DFT results

Calculations on KRuO3 (P21/c) (+1% biaxial strain in the (001) plane) with r2SCAN+D3(BJ)-ATM yield a calculated band gap of 0.88 eV.

With SevenNet-0 (machine-learned potential), we obtain for Ti2SiGeO8 (Pmma) a volume of 9.8 Å³ per atom.

With PBEsol, we obtain for YPt2P2 (P4/nmm) a density of states within about 0.2 eV of the Fermi level of 0.239 states/eV per atom.

With PET-OMAD-S (machine-learned potential), we obtain for Ta2NbSiC4 (P3m1) an elastic constant C44 of 51.92 GPa, a Poisson's ratio (Hill average) of 0.344, a longitudinal speed of sound in a polycrystal of 6.031 km/s, a transverse speed of sound in a polycrystal of 2.941 km/s and an elastic Debye temperature of 417.6 K.

With PBEsol, we obtain for Pb2Pt2SSe3 (P4mm) a volume of 21.9 Å³ per atom.

In experiments on unstrained BN (F-43m), the volume is 5.91 Å³/atom (diffraction). Calculations on boron nitride (P-6m2) (+3% [1-100] uniaxial strain) with GFN1-xTB (tight binding) yield a volume of 9.4 Å³ per atom.

With HSEsol, we obtain for Co2AgCu (P4mm) (remark: doubtful: the cells may be in different spin or electronic states, so their differences needn't come from the stated change) a net moment of 0.95 μB per atom.

Calculations on Al3Te4 (C2/m) (same cell size and shape as Sc3Te4) with r2SCAN yield a mean distance to the nearest neighbour of 2.857 Å and a mean distance from the Al site to its 6 nearest neighbours of 2.923 Å.

With r2SCAN, we obtain for Ti3SbTe6 (R-3) a calculated band gap of 0.00 eV.

With mTASK, we obtain for C24H16S2 (P21/c) (at 1.5 GPa) a calculated band gap of 2.25 eV.

With MACE-MPA-0 (machine-learned potential), we obtain for Sc6WO12 (R-3) (+1% [1-100] uniaxial strain) an energy relative to the unstrained cell of 0.644 meV/atom and a uniaxial stress, positive in tension of 1.764 GPa.

With MS1, we obtain for 9R-BaRuO3 (R-3m) (-2% biaxial strain in the (0001) plane) a calculated band gap of 0.00 eV.

Calculations on LiNbIrAl (P4222) with SevenNet-0 (machine-learned potential) yield a volume of 15.0 Å³ per atom.

Calculations on Cr2HgN (Pmmn) (same cell size and shape as Cr2AuN) with r2SCAN yield a net moment of 1.15 μB per atom.

With r2SCAN, we obtain for Li2CdSn (F-43m) a lowest optical phonon at the zone centre (negative if imaginary) of 126.8 cm⁻¹.

Calculations on calcium sulfate (I4_1/a) with HSE06@PBE yield a calculated band gap of 8.30 eV.

Calculations on Ag2InCl5 (Cmcm) with PBEsol yield a hole mass (harmonic mean over directions) of 1.266 m_e.

With PBEsol, we obtain for In4HgTe3 (Pmmm) a density of states within about 0.4 eV of the Fermi level of 0.436 states/eV per atom.

With PBEsol, we obtain for GaAl2PAs2 (Imm2) (-3% (100) biaxial strain) a longest distance from As to its first shell of neighbours of 2.429 Å and a strain normal to the (100) plane of 2.095 %.

With PET-OMat-S (machine-learned potential), we obtain for OsSe4 (C2/m) a volume of 22.0 Å³ per atom.

Calculations on LuAl2GaN4 (Cmmm) with PBEsol yield a volume of 10.0 Å³ per atom.

With PBEsol+U, we obtain for TlRhCrO6 (P312) (remark: doubtful) a density of states within about 0.2 eV of the Fermi level of 0.438 states/eV per atom and a largest spin moment on one atom of 2.033 μB.

Calculations on BaSr3Pd (I4mm) with HSE06 (remark: without LO-TO splitting) yield a top optical phonon of 124 cm⁻¹.

With r2SCAN, we obtain for Cs2MnF4 (I4/mmm) a volume of 19.7 Å³ per atom.

Calculations on Li2FeAlO4 (Pmn2_1) with rSCAN yield a largest spin moment on one atom of 4.022 μB.

With r2SCAN, we obtain for Hf3Zr2VN6 (P3m1) (-1% (0001) biaxial strain) a volume of 11.1 Å³ per atom.

With r2SCAN, we obtain for NiW (Pm-3m) (same cell size and shape as NiMn) a density of states within about 0.2 eV of the Fermi level of 1.232 states/eV per atom, a mean Fermi velocity of 3.486 10⁵ m/s and a largest spin moment on one atom of 0.045 μB.

Calculations on CuNiPt6 (I4/mmm) with r2SCAN yield a density of 18.81 g/cm³, a mean distance to the nearest neighbour of 2.648 Å, a lattice constant a of 3.892 Å, a lattice constant c of 15.07 Å and a mean distance from the Cu site to its 12 nearest neighbours of 2.659 Å.

With PBEsol, we obtain for SiIn (I-4m2) an energy of formation of 0.35 eV per atom.

Calculations on LaLuNi4Ga2 (P-6m2) with PET-OMat-S (machine-learned potential) yield a lowest optical phonon at the zone centre (negative if imaginary) of 64.69 cm⁻¹.

Calculations on Nb2RuMo (P4/mmm) with PBEsol yield a bulk modulus of 247 GPa.

With PET-OMat-S (machine-learned potential), we obtain for Ba2Ag4In3Ga (P-4m2) (remark: doubtful: it relaxed to a cell whose proportions differ from the given one's by over 8%) an energy of formation of -0.28 eV per atom.